Calculations on ScTaO4 (space group Cmmm) (on the lattice of AlTaO4) with PBEsol yield a calculated E_g (direct) of 2.437 eV.

Calculations on ordered Mg2Ge0.5Si0.5O4 (space group P3m1) ([0001] axis strained uniaxially by +0.8%) with HSE06@PBE yield a calculated E_g (direct) of 5.854 eV.

Calculations on InTe (indium monotelluride) (space group R3m) (biaxial ε_∥ = +1.2%, (0001) plane) with HSE06@PBE (remark: doubtful: the gap is so narrow that the bands may be crossed or inverted) yield a calculated E_g (direct) of 0.118 eV. When unstrained InTe (tetragonal TlSe-type, I4/mcm) is measured, the band gap is 0.4 eV (77 K, scanning tunnelling spectroscopy).

Calculations on PbSiC2 (space group P3m1) with BLYP (remark: doubtful: the gap is so narrow that the bands may be crossed or inverted) yield a calculated E_g (direct) of 0.024 eV.

With PBE0, we obtain for Mg4GeBr4 (space group P-43m) a calculated E_g (direct) of 2.067 eV.

With HSE06, we obtain for CsAuBr3 (space group C2/m) (in the RbAuBr3 lattice) a calculated E_g (direct) of 1.338 eV. Experiment gives unstrained CsAuBr3 (distorted perovskite, I4/mmm) an optical gap of 1.6 eV (optical reflectivity).

With HSE06, we obtain for cubic cesium antimonide (space group Fm-3m) a calculated E_g (direct) of 1.615 eV. In experiments on Cs3Sb (alloy, Fd-3m), the band gap is 1.6 eV (300 K).

With GW (G₀W₀@PBE), we obtain for GaAlN2 (space group P3m1) (at 0.5 GPa) a calculated E_g (direct) of 4.089 eV.

Calculations on ilmenite cadmium metastannate ([0001] axis strained uniaxially by +2.4%) with HSE06@PBE yield a calculated E_g (direct) of 2.697 eV. Measurements on unstrained CdSnO3 (ilmenite, R-3) find a band gap of 3.07 eV.

With HSEsol, we obtain for a sheet of SnSSe a calculated E_g (direct) of 2.137 eV.

Calculations on InAlO3 (space group C2/m) with HSE06@PBE yield a calculated E_g (direct) of 3.585 eV.

With PBE, we obtain for HgTe (space group P3221) (+0.5% biaxial strain in the (0001) plane) a calculated E_g (direct) of 0.795 eV. When unstrained HgTe (zincblende, F-43m) is measured, the band gap is 0.0 eV (298 K, zero-gap, direct).

With vdW-DF-C09, we obtain for NaS2 (sodium tetrasulfide) (space group I-42d) a calculated E_g (direct) of 1.991 eV.

With HSE06@PBE, we obtain for SiO2 (space group P6222) (-1% uniaxial strain along [0001]) a calculated E_g (direct) of 7.771 eV. In the lab, unstrained SiO2 (P42/mnm) shows an optical gap of 8.75 eV (single crystal, 290 K, optical absorption threshold).

With LAK, we obtain for MgLaScO4 (space group I4mm) (at 8 GPa) a calculated E_g (direct) of 3.499 eV.

With HSE03, we obtain for Ga2AlP2As (space group Imm2) a calculated E_g (direct) of 2.323 eV.